First-principles data

According to PBE, Ca5As3H in P63/mcm (-1% biaxial strain in the (0001) plane) has a directional harmonic mean hole mass ⟨1/mh*⟩⁻¹ of 0.185 m_e, an energy relative to the unstrained structure of 2.064 meV atom⁻¹ and a mean in-plane stress (negative in compression) of -1.388 GPa.
According to LDA, AlGaSb₂ in C2/m, #12 has a softest optical mode frequency at q = 0 (negative if unstable) of 42.84 cm-1.
Experiment gives unstrained WS2 (R3m) a volume of 17.74 Å³/atom (diffraction). According to PBE+D3(BJ), 3R-WS₂ in R3m, #160 (under uniaxial strain of -1.6% in the [11-20] direction) has a volume of 17.2 Å³/atom.
At the LDA level, FeMnOS in R3m, #160 shows a density of states within about 0.2 eV of the Fermi energy of 0.851 states/eV per atom, an average band velocity magnitude at EF of 2.869 10⁵ m/s, a spin polarization around the Fermi energy of -25.94 % and a maximum spin magnetic moment on a single atom of 4.038 μ_B.
According to PBEsol, a 2D form of W₂MoS₃Se₃ has a ΔEf of -0.78 eV per atom.
At the LDA level, Ni₂GeSi in Pmm2, #25 shows a computed band gap Eg of 0.00 eV.
At the PET-OMAD-S (machine-learned potential) level, Zr₃CN in R3c, #161 (biaxial ε∥ = +1%, (10-10) plane) shows an energy relative to the unstrained structure of 2.884 meV atom⁻¹ and a mean in-plane stress (negative in compression) of 3.196 GPa.
At the PET-MAD-S 1.6 (machine-learned potential) level, B₈N₇P in Pm, #6 shows a volume of 6.6 Å³/atom.